* ordered Ga₀.₂₅Al₀.₇₅N [R3m, No. 160], at 12 GPa: DFT-LDA calculated Eg 2.89 eV; vs observed: Ga0.25Al0.75N (alloy, P63mc): band gap 5.2 eV (film, doped, 295 K, photoluminescence)